First-principles data

We ran r2SCAN+D4 on AlAu6Ba2Tl5 [Pm] and found that its average DOS within approximately ±0.4 eV of the Fermi level is 0.364 states/eV per atom.
When MnP-type PdGe [Pnma] (at 7.5 GPa) is calculated with PET-OMAD-S (machine-learned potential), the volume per atom is 15 Å³/atom. In experiments on PdGe (Pnma) at ambient pressure, the volume is 15.75 Å³/atom (diffraction).
When CGaRe2 [C2/m] is calculated with PET-OMAD-S (machine-learned potential), the formation enthalpy is 0.3 eV per atom.
We ran DFT (PBEsol) on VZnCd2Pb3 [C2/m] (remark: not the ground state) and found that its formation enthalpy is 0.4 eV per atom.
We ran HSE06 hybrid DFT on CsKMg4Na2P4 [I4mm] and found that its calculated band-gap energy is 1.9 eV.
We ran HISS on Co5In2Ni [R3m] (+1% biaxial strain in the (10-10) plane) and found that its calculated band-gap energy is 0.0 eV.
We ran r2SCAN+rVV10 on Pt2SSe5Zr [Cm] and found that its calculated band-gap energy is 0.7 eV.
We ran EAM (force field) on AgCo2Cu4Pt [Pmm2] and found that its polycrystalline shear modulus in the Voigt-Reuss-Hill approximation is 40.05 GPa, its modulus of elasticity (Hill average) is 109.4 GPa, its isotropic Poisson ratio (VRH) is 0.366, its polycrystalline longitudinal sound velocity is 4.141 km s⁻¹, its S-wave velocity of the polycrystalline material is 1.903 km s⁻¹ and its ΘD (elastic) is 273.9 K.
When Cu2Sb-type manganese aluminum germanide (-1% uniaxial strain along [100]) is calculated with DFT (PBEsol), the volume per atom is 14 Å³/atom. As measured, unstrained MnAlGe (P4/nmm) has a volume of 15.15 Å³/atom (diffraction).
When nickel monoaluminide (NiAl) [P213] is calculated with r2SCAN meta-GGA, the B0 is 170 GPa. In the lab, NiAl (Pm-3m) shows a bulk modulus of 166 GPa.
We ran r2SCAN meta-GGA on Ag3AuHg2O8 [P-1] (-2% uniaxial strain along [100]) and found that its calculated smallest valence-to-conduction band gap at the same k-point is 0.924 eV.
We ran r2SCAN meta-GGA on Se6TaTi2 [C2/m] and found that its average DOS within approximately ±0.2 eV of the Fermi level is 0.400 states/eV per atom.
When AgGaSe4Sn [Imma] is calculated with DFT (PBEsol), the mass density is 6.064 g/cc, the avg. NN distance rNN is 2.587 Å, the a is 7.698 Å, the cell parameter along the b axis is 7.875 Å, the unit cell dimension c is 11.06 Å and the average distance from the Ga site to its 6 nearest neighbors is 2.613 Å. When AgGaSe4Sn (tetragonal) is measured, the density is 5.419 g/cm³ (calculated from X-ray cell).
When C2Ga4SSe [I-4] is calculated with r2SCAN meta-GGA, the ΘD (elastic) is 466.9 K.
We ran r2SCAN meta-GGA on 33R-carborundum [R3m] (-1.2% biaxial strain in the (10-10) plane) and found that its volume per atom is 10 Å³/atom. Experimentally, unstrained SiC (P3m1) has a volume of 10.33 Å³/atom (diffraction).
When F6HfInNa [P312] (+3% biaxial strain in the (10-10) plane) is calculated with PET-MAD-S 1.6 (machine-learned potential), the energy relative to the unstrained structure is 2.596 meV/atom and the mean in-plane stress σ∥ (positive = tensile) is 0.714 GPa.
We ran SevenNet-l3i5 (machine-learned potential) on Ge6MoTi2 [C222] (+1% biaxial strain in the (001) plane) and found that its volume per atom is 16 Å³/atom.
When CaO5RhSr2 [Immm] is calculated with r2SCAN meta-GGA, the volume per atom is 14 Å³/atom.
When H8NC3Cl [P21/c] (+1.2% uniaxial strain along [010]) is calculated with r2SCAN+D3(BJ)-ATM, the volume per atom is 9 Å³/atom. Experiment gives unstrained H8NC3Cl (P21/c) a volume of 9.43 Å³/atom (293 K, diffraction).
We ran DFT (PBEsol) on CrO6W [P4/nmm] (on the lattice of WMoO6) and found that its average DOS within approximately ±0.4 eV of the Fermi level is 0.177 states/eV per atom.
When InPt3 [I4/mmm] (+1.6% uniaxial strain along [110]) is calculated with r2SCAN meta-GGA, the mean strain normal to the load axis is -0.611 %.
We ran PET-OMat-S (machine-learned potential) on CuNb3 [Pm-3n] and found that its formation enthalpy is 0.1 eV per atom.
We ran DFT (PBEsol) on AgCa4Mg3Sr4 [P1] and found that its volume per atom is 38 Å³/atom.
We ran DFT (PBEsol) on CuHf [Pm-3m] and found that its mass density is 12.36 g/cc, its avg. NN distance rNN is 2.764 Å, its a is 3.192 Å and its average distance from the Hf site to its 8 nearest neighbors is 2.764 Å.